DFT results

compound & space group & system & theory & remark & result & measured \\
\hline
zinc-blende CdS & F-43m & - & DFT (r2SCAN) & - & average volume per atom 25.5 Å^3/atom & volume = 24.81 Å³/atom (diffraction) \\
K$_{2}$CoPtF$_{6}$ & P4/mmm & - & WC & - & calculated bandgap 0.00 eV & - \\
ordered Cd$_{0.6}$Zn$_{0.4}$S & I4/mmm & - & DFT (LDA) & doubtful & near-Fermi-level density of states (DOS, window half-width ≈ 0.2 eV) 0.106 states/eV per atom & - \\
GaN & - & biaxial ε$_{∥}$ = +3%, (0001) plane & SevenNet-l3i5 (machine-learned potential) & - & average volume per atom 12.3 Å^3/atom & unstrained GaN (P63mc): volume = 11.52 Å³/atom (diffraction) \\
LuSi$_{2}$NbO$_{8}$ & I-4m2 & - & DFT (PBEsol) & - & static dielectric constant ε$_{0}$ 13.7 & - \\
SnS$_{2}$ & I4/m & uniaxial strain ε = +1.5% along [001] & GLLB-SC & - & hole effective mass (harmonic mean over directions) 0.884 m₀ & - \\
Pb2CuTeO6 & I4/m & - & DFT (LDA) & doubtful: it includes the strain energy of another functional's geometry & ΔH$_{f}$ -1.30 eV atom⁻¹ & - \\
AlGaN2 & P3m1 & - & HSE06@PBE & - & calculated bandgap 3.88 eV & - \\
InN & - & uniaxial strain ε = +2.4% along [0001] & GFN1-xTB (tight binding) & - & strain energy E$_{s}$ 3.079 meV per atom; σ$_{uniaxial}$ (tensile > 0) 2.382 GPa & - \\
CsCdCl3 & R3m & on the lattice of CsGeCl3 & PET-OMat-S (machine-learned potential) & - & elastic stiffness c44 8.40 GPa; isotropic Poisson ratio (VRH) 0.248; longitudinal sound velocity v$_{l}$ (polycrystalline) 2.813 km s⁻¹; S-wave velocity of the polycrystalline material 1.629 km s⁻¹; θ$_{D}$^el 165.9 K & - \\
Y$_{2}$C$_{2}$N$_{4}$O & C2/c & +1% (001) biaxial strain, out-of-plane dimension fixed & DFT (PBE) & - & mean distance to the closest neighbouring atom 1.591 angstrom; shortest C–X distance (X in the first shell) 1.232 angstrom; distance from carbon to the furthest atom in its first coordination sphere 1.241 angstrom & - \\
Li$_{2}$BiNbO$_{6}$ & R3 & - & PET-MAD-S 1.6 (machine-learned potential) & - & elastic stiffness c44 93.39 GPa; isotropic Poisson ratio (VRH) 0.226; longitudinal sound velocity v$_{l}$ (polycrystalline) 6.113 km s⁻¹; S-wave velocity of the polycrystalline material 3.639 km s⁻¹; θ$_{D}$^el 539.6 K & - \\
cubic GeTiO$_{3}$ & - & - & MACE-MPA-0 (machine-learned potential) & - & average volume per atom 11.8 Å^3/atom & - \\
Cd$_{4}$MnO$_{5}$ & C2/m & - & PBE+U & - & ΔH$_{f}$ -1.47 eV atom⁻¹ & - \\
graphite (C) & P63/mmc & - & WC & doubtful: it includes the strain energy of another functional's geometry & energy difference ΔE relative to the diamond-type (A4) structure -36.62 meV per atom & - \\
TiIrSi$_{2}$ & P2$_{1}$/m & uniaxial strain ε = +2.25% along [001] & DFT (PBEsol) & - & lattice constant a 4.621 angstrom; b-axis lattice constant 3.954 angstrom; unit-cell parameter c 6.243 angstrom; ρ 8.754 g/cm^3; mean distance to the closest neighbouring atom 2.428 angstrom; shortest Ti–X distance (X in the first shell) 2.435 angstrom & - \\